## tetragonal PtRh4Au4 intermetallic (space group #139)
PBEsol results
speed of sound (longitudinal, polycrystalline): 4.286 km s⁻¹
polycrystalline shear wave velocity: 1.982 km s⁻¹
ΘD (elastic): 268.0 K

## CsAgHgSe2 (space group I-4m2)
r²SCAN results
enthalpy of formation: -0.6 eV atom⁻¹

## Cd4Zn2Se2Te3S (space group P1)
HSE06 results
calculated minimum vertical band gap: 1.619 eV

## tetragonal HfO8SiZr2 (space group #111)
MACE-MPA-0 (machine-learned potential) results
remark: without LO-TO splitting
ω_max(Γ): 766 1/cm

## orthorhombic Ta3Nb3Cd3Ag intermetallic (space group #38)
optPBE-vdW results
DOS near EF (about ±0.4 eV): 0.667 states/eV per atom

## trigonal strontium magnesium telluride Sr2MgTe3 (space group #164)
GLLB-SC results
orientationally averaged effective hole mass (harmonic average): 0.417 m0

## trigonal Hg3S5Se3Zn5 (space group #156)
SCAN0 results
calculated bandgap: 1.5 eV

## Li2Cd2PSb (space group R3m)
PBEsol results
remark: without LO-TO splitting
ω_max(Γ): 311 1/cm

## GeSi9C2 (space group Pmm2), +1.6% uniaxial strain along [100]
r²SCAN results
DOS near EF (about ±0.4 eV): 0.040 states/eV per atom
E_strained − E_unstrained: 2.417 meV per atom
uniaxial stress (+ tensile, − compressive): 2.973 GPa

## monoclinic HfSe2Te2Zr (space group #10), constrained to the ZrTiSe2Te2 lattice
r²SCAN+D3(BJ) results
DOS near EF (about ±0.2 eV): 0.136 states/eV per atom

## GeSi6C (space group R3m), at 15 GPa
HSE12s+SOC results
calculated bandgap: 0.0 eV

## LaLu2NO2 (space group P-3m1)
MACE-MPA-0 (machine-learned potential) results
softest optical mode frequency at q = 0 (negative if unstable): 88.62 1/cm

## monoclinic Br2CdI2Pb (space group #12)
N12 results
remark: doubtful: it includes the strain energy of another functional's geometry
enthalpy of formation: -0.7 eV atom⁻¹

## orthorhombic Ba2O4Si (space group #70)
MACE-MPA-0 (machine-learned potential) results
enthalpy of formation: -3.0 eV atom⁻¹
experiment: Ba2O4Si (Pnma): formation enthalpy -2287.8 kJ/mol (298 K)

## trigonal O2SeY2 (space group #164), uniaxially strained by -3% along [11-20]
PET-OMAD-S (machine-learned potential) results
directionally averaged lattice thermal conductivity κL at room temperature: 15.27 W/(m K)
lattice contribution to the thermal conductivity normal to the c axis at room temperature: 16.29 W/(m K)
lattice thermal conductivity parallel to c (300 K): 13.22 W/(m K)
average κL at room temperature (isotopically pure): 15.87 W/(m K)

## Hg4SeTe3 (space group R3m)
PBEsol results
K0: 44 GPa

## rhombohedral Al2NP (space group #160)
HSE06+D3(BJ) results
electron effective mass: 0.23 m0

## tetragonal rubidium beryllium oxide Rb2BeO2 (space group #139)
r²SCAN results
enthalpy of formation: -1.9 eV atom⁻¹

## rhombohedral niobium sulfide NbS2 (space group #166), under 1 GPa
GFN1-xTB (tight binding) results
calculated bandgap: 0.0 eV
experiment: NbS2 (2H, P63/mmc) at ambient pressure: band gap 0 eV (a metal, no gap)

## scheelite-type HfO4Si (space group #88), (110)-plane biaxial strain: +2.4%, cell clamped out of plane
PBEsol results
softest optical mode frequency at q = 0 (negative if unstable): 129.9 1/cm
mean high-frequency relative permittivity: 4.398
static refractive index n(0) averaged over directions: 2.097
experiment: unstrained HfO4Si (phase not stated): electronic permittivity 3.8

## rhombohedral NiAu5Sn6 intermetallic (space group #148)
r²SCAN+rVV10 results
enthalpy of formation: -0.1 eV atom⁻¹

## monoclinic Al2GaInP2Sb2 (space group #3)
PBEsol+D3(BJ)+SOC results
enthalpy of formation: -0.1 eV atom⁻¹

## trigonal AlN3PSb3 (space group #156)
HSE06 results
volume per atom: 22 Å^3/atom

## monoclinic AgAlAuInS2Se2 (space group #5)
PBEsol+D3 results
remark: doubtful: it includes the strain energy of another functional's geometry
mixing energy relative to Au2InAlS2Se2 and Ag2InAlS2Se2 in the C2 structure: -5.014 meV per atom

## tetragonal platinum indium phosphide Pt5InP (space group #123)
SCAN results
DOS near EF (about ±0.2 eV): 0.190 states/eV per atom

## trigonal tin iodide SnI2 (space group #156), +3.38% shear, axes [0001] and [1-100]
rVV10 results
E_strained − E_unstrained: 1.200 meV per atom
shearing stress: 0.274 GPa

## SiGe3C6 (space group Cm)
GFN1-xTB (tight binding) results
remark: doubtful: the cell and its end members may not have kept one structure
mixing energy relative to Si2C3 and Ge2C3 in the C2/m structure: 1.535 meV per atom

## tetragonal AgCu5 intermetallic (space group #123)
LDA results
DOS near EF (about ±0.2 eV): 0.289 states/eV per atom

## 3R-AgInO2
HSE06 results
cell parameter a: 3.296 Å
c-axis lattice parameter: 18.89 Å
ρ_calc: 7.141 g/cm^3
avg. NN distance rNN: 2.107 Å
minimum first-shell distance around O: 2.083 Å
distance from oxygen to the furthest atom in its first coordination sphere: 2.181 Å
experiment: a = 3.276, c = 18.875 Å (3-layer polytype, powder X-ray diffraction)

## rhombohedral Ge2SeTe (space group #160), uniaxial ε_[1-100] = +3%, ε⊥ = 0
rVV10 results
softest optical mode frequency at q = 0 (negative if unstable): 40.43 1/cm

## trigonal Al2CaGe2O8 (space group #147)
PBEsol results
mean high-frequency relative permittivity: 2.896
static refractive index n(0) averaged over directions: 1.702
double refraction (ne − no): 0.000
experiment: Al2CaGe2O8 (phase not stated): refractive index 1.641 (at 589 nm, least principal value)

## tetragonal SrMgPd2Ga intermetallic (space group #119)
PBEsol results
elastic stiffness constant C33: 105.4 GPa
elastic stiffness constant C44: 27.02 GPa
Drude plasma energy ħω_p averaged over directions: 5.241 eV
basal-plane Drude plasma energy ħω_p: 5.539 eV
intraband plasma energy for polarisation parallel to the c axis: 4.587 eV
direction-averaged ρλ: 13.22 10⁻¹⁶ Ω m²